Simulation summary

Compound	Symmetry	Functional	Cell volume per atom [A^3/atom]	experimental value
PdTe2	Pa-3	WC	24.4	PdTe2 (P-3m1): volume = 23.90 Å³/atom (113 K, diffraction)
SrPd5	P6/mmm	r2SCAN	18.6	volume = 18.66 Å³/atom (diffraction)